First-principles data

Within GGA-PBEsol, Bi$_4$O$_4$TeSe [Cmmm] is found to have a mean atomic volume of 19.1 Å³ per atom.
Within r²SCAN, GaP [P4$_2$/mnm] is found to have a mean atomic volume of 21.3 Å³ per atom. Experimentally, GaP (F-43m) has a volume of 20.24 Å³/atom (diffraction).
Within r²SCAN, Sr$_2$AgAuPSb [Cm] is found to have a mean atomic volume of 26.0 Å³ per atom.
Within HSE, MgCuIn [F$\bar{4}$3m] is found to have a mean atomic volume of 20.4 Å³ per atom.
Within DFT-LDA, rock salt CsF [Fm$\bar{3}$m] (+1.6% uniaxial strain along [001]) is found to have a mean atomic volume of 24.5 Å³ per atom. Measurements on unstrained CsF (Fm-3m) find a volume of 27.11 Å³/atom (diffraction).
InAl$_3$P$_3$As [Pmm2] (-0.75% biaxial strain in the (001) plane) was studied in SevenNet-l3i5 (machine-learned potential), where its mean atomic volume equals 22.7 Å³ per atom.
Within DFT-LDA, Co4FeRu3 [Im-3m] (remark: doubtful) is found to have a mean atomic volume of 11.5 Å³ per atom.
Within PET-OMAD-S (machine-learned potential), Rh$_2$PdZn$_3$ [P4/mmm] (at 12 GPa) is found to have a mean atomic volume of 12.5 Å³ per atom.
CS$_2$ [Pa$\bar{3}$] was studied in DFT-LDA, where its mean atomic volume equals 22.7 Å³ per atom.
Within SCAN+rVV10, Hg2SnGeSb4 [I-4] is found to have a mean atomic volume of 32.1 Å³ per atom.
Within PET-OMAD-S (machine-learned potential), Hf$_5$AlC$_2$ [P$\bar{6}$m2] is found to have a mean atomic volume of 16.9 Å³ per atom.
Within SevenNet-0 (machine-learned potential), AgNaSn$_2$F$_6$ [R3] is found to have a mean atomic volume of 16.4 Å³ per atom.
LaTa$_2$Ge$_2$ [I4/mmm] was studied in r²SCAN, where its mean atomic volume equals 20.7 Å³ per atom.
Within r²SCAN, K$_4$ZnSb$_2$ [R$\bar{3}$m] is found to have a mean atomic volume of 42.8 Å³ per atom.
Within AM05, Cd$_2$Zn$_3$S$_4$Se [I$\bar{4}$m2] is found to have a mean atomic volume of 22.1 Å³ per atom.
Cd$_3$Hg$_2$Te$_5$ [R3m] was studied in PET-MAD-S 1.6+D3(BJ) (machine-learned potential), where its mean atomic volume equals 34.7 Å³ per atom.